Q: What does r2SCAN+D3(BJ) give for a Br atom occupying a Se lattice site (site 2 of 4) in trigonal ordered In₀.₃₇₅Ga₀.₆₂₅Se₀.₅S₀.₅ (P3m1) (1 of 12 replaced)?
A: The calculated widest gap in the density of states around E_F is 0.564 eV and the calculated E_gap (HOMO-LUMO) is 0.091 eV.

Task: estimate the LC-ωPBE result for orthorhombic BaLaAuTe₃ (Cmcm).
Answer: calculated widest gap in the density of states around E_F 6.143 eV and calculated E_gap (HOMO-LUMO) 6.143 eV

Task: estimate the hybrid DFT (HSE06) result for Au substituting for Cu in delafossite ScCuO2 (R-3m) (6.25% Au).
Answer: calculated widest gap in the density of states around E_F 3.565 eV and calculated E_gap (HOMO-LUMO) 3.565 eV
In experiments on undoped ScCuO2 (3-layer polytype, R-3m), the optical gap is 3.88 eV (powder, UV-vis absorption spectra).

Task: estimate the B3LYP result for a B atom occupying a N lattice site in rhombohedral AgNCO (R3̄) (1 of 12 replaced).
Answer: calculated widest gap in the density of states around E_F 2.311 eV, calculated E_gap (HOMO-LUMO) 2.311 eV, total spin moment m_s of the cell 2 μB and maximum site-projected spin moment 0.507 μB

Q: What does DFT (LDA) give for rhombohedral ordered Mg₀.₂₅Hg₀.₅Zn₀.₂₅S (R3m)?
A: The calculated widest gap in the density of states around E_F is 0.533 eV and the calculated E_gap (HOMO-LUMO) is 0.533 eV.

Task: estimate the hybrid DFT (HSE06) result for a Rb atom occupying a K lattice site in orthorhombic K₂TiO₃ (potassium metatitanate) (Cmcm) (1 of 12 replaced).
Answer: calculated widest gap in the density of states around E_F 5.288 eV and calculated E_gap (HOMO-LUMO) 5.288 eV

Task: estimate the DFT (PBEsol) result for Se substituting for Te (site 1 of 3) in Cd6STe5 (C222) (1 in 20).
Answer: calculated widest gap in the density of states around E_F 0.567 eV and calculated E_gap (HOMO-LUMO) 0.567 eV

Task: estimate the DD-RSH-CAM result for delafossite silver indium oxide (R3̄m).
Answer: calculated widest gap in the density of states around E_F 2.394 eV and calculated E_gap (HOMO-LUMO) 2.394 eV
In the lab, it shows a band gap of 1.9 eV (α, delafossite).

Task: estimate the vdW-DF3-opt1 result for a neutral Te vacancy defect (site 4 of 4) in orthorhombic ordered Cd₀.₇₅Zn₀.₂₅Te (Pmc2₁) (32-atom supercell).
Answer: calculated widest gap in the density of states around E_F 0.906 eV and calculated E_gap (HOMO-LUMO) 0.906 eV

Task: estimate the PBE0 result for a Ca atom occupying a Ba lattice site (site 3 of 3) in hexagonal Ba₄Ta₂O₉ (P6₃/m) (1 of 8 replaced).
Answer: calculated widest gap in the density of states around E_F 6.185 eV and calculated E_gap (HOMO-LUMO) 6.185 eV

Q: What does r2SCAN+rVV10 give for a P atom occupying a Zn lattice site in ZnTe (zinc telluride) (1 of 16 replaced)?
A: The calculated widest gap in the density of states around E_F is 1.134 eV and the calculated E_gap (HOMO-LUMO) is 0.000 eV.
In the lab, undoped ZnTe (F-43m) shows a band gap of 2.26 eV (bulk).

Q: What does RS-DDH give for rhombohedral CsRb₂YI₆ (R3)?
A: The calculated widest gap in the density of states around E_F is 6.110 eV and the calculated E_gap (HOMO-LUMO) is 6.110 eV.

Q: What does LAK give for a neutral O vacancy defect (site 3 of 3) in orthorhombic Ca₃MgO₄ (Pmmm) (32-atom supercell)?
A: The calculated widest gap in the density of states around E_F is 2.398 eV and the calculated E_gap (HOMO-LUMO) is 1.990 eV.

Q: What does hybrid DFT (HSE06) give for a Pt atom occupying a Ga lattice site in tetragonal Ga₂Te₅ (digallium pentatelluride) (I4/m) (1 of 8 replaced)?
A: The calculated widest gap in the density of states around E_F is 0.615 eV and the calculated E_gap (HOMO-LUMO) is 0.000 eV.
Experiment gives Ga2Te5 (I4/m) a smallest direct gap of 1.36 eV (film, optical absorption corrected for scattering).

Task: estimate the hybrid DFT (HSE06) result for an Au atom occupying a Ti lattice site in macedonite (lead(II) titanate) (1 of 8 replaced).
Answer: calculated widest gap in the density of states around E_F 1.319 eV, calculated E_gap (HOMO-LUMO) 1.319 eV, total spin moment m_s of the cell 1 μB and maximum site-projected spin moment 0.697 μB

Q: What does GW (G0W0 from r2SCAN) give for Ba2SrHf2O7 (I4/mmm)?
A: The calculated widest gap in the density of states around E_F is 5.056 eV and the calculated E_gap (HOMO-LUMO) is 5.056 eV.

Q: What does HISS give for a neutral Se vacancy defect (site 4 of 5) in trigonal ordered In₀.₇₅Ga₀.₂₅Te₀.₃₇₅Se₀.₆₂₅ (P3m1) (48-atom supercell)?
A: The calculated widest gap in the density of states around E_F is 0.705 eV and the calculated E_gap (HOMO-LUMO) is 0.705 eV.

Task: estimate the mBEEF result for an Ir atom occupying a Ni lattice site in wolframite-type nickel(II) molybdate (1 of 4 replaced) (remark: not the ground state).
Answer: calculated widest gap in the density of states around E_F 0.338 eV and calculated E_gap (HOMO-LUMO) 0.000 eV
Measurements on undoped NiMoO4 (P2/c) find a band gap of 1.7 eV (polycrystal, 295 K, optical reflectance edge).

Task: estimate the hybrid DFT (HSE06) result for a Zn atom occupying an Ag lattice site in orthorhombic AgCNS (Pnnm) (1 of 8 replaced).
Answer: calculated widest gap in the density of states around E_F 2.783 eV and calculated E_gap (HOMO-LUMO) 0.000 eV
As measured, AgCNS (C2/c) has a band gap of 3.4 eV (powder, nanostructure, diffuse reflectance).

Task: estimate the HSE12 result for a Mo atom occupying a W lattice site in orthorhombic Bi₂WO₆ (bismuth tungsten oxide) (Aea2) (1 of 4 replaced).
Answer: calculated widest gap in the density of states around E_F 3.838 eV and calculated E_gap (HOMO-LUMO) 3.838 eV

Task: estimate the DFT (r2SCAN) result for monoclinic Al₆P₃AsSb₂ (Pm).
Answer: calculated widest gap in the density of states around E_F 1.046 eV and calculated E_gap (HOMO-LUMO) 1.046 eV

Task: estimate the DD-r2SCANH result for BaUO4 (Pbcm).
Answer: calculated widest gap in the density of states around E_F 4.874 eV and calculated E_gap (HOMO-LUMO) 4.874 eV

Task: estimate the hybrid DFT (HSE06) result for a Hg atom occupying a Ga lattice site in tetragonal ordered CuGa₀.₅Al₀.₅Te₂ (I4̄) (1 of 4 replaced).
Answer: calculated widest gap in the density of states around E_F 1.308 eV and calculated E_gap (HOMO-LUMO) 0.000 eV
In the lab, CuGa0.5Al0.5Te2 (alloy, I-42d) shows a band gap of 1.65 eV (film, optical absorption).

Q: What does B3LYP give for a vanadium atom occupying a Hf lattice site (site 4 of 4) in trigonal ordered HfS₁.₅Se₀.₅ (P3m1) (1 of 12 replaced) (remark: doubtful)?
A: The calculated widest gap in the density of states around E_F is 0.523 eV.